Benchmark for α-VO(SO4)

Volume: calculated: r2SCAN+rVV10 10.69 Å³/atom; r2SCAN 11.04 Å³/atom; r2SCAN+U+rVV10 10.98 Å³/atom; the RPA on the volume (on r2SCAN's orbitals) 11.38 Å³/atom; r2SCAN+U 11.35 Å³/atom | measured: 11.48 Å³/atom (diffraction)
Lattice constant a: calculated: r2SCAN 6.258 Å | measured: 6.261 Å (diffraction)
Density: calculated: r2SCAN+U 3.41 g/cm³; r2SCAN 3.4 g/cm³; r2SCAN+U+rVV10 3.52 g/cm³; r2SCAN+rVV10 3.62 g/cm³ | measured: 3.36 g/cm³ (α, powder, X-ray density)
Curie temperature: calculated: r2SCAN+U+rVV10 fit to orders, Monte Carlo 6 K; r2SCAN+U+rVV10 6.2 K; r2SCAN+U fit to orders, Monte Carlo 7 K | measured: 4.2 K (α, approximate)
Lattice constant c: calculated: r2SCAN 3.992 Å | measured: 4.101 Å (α, powder)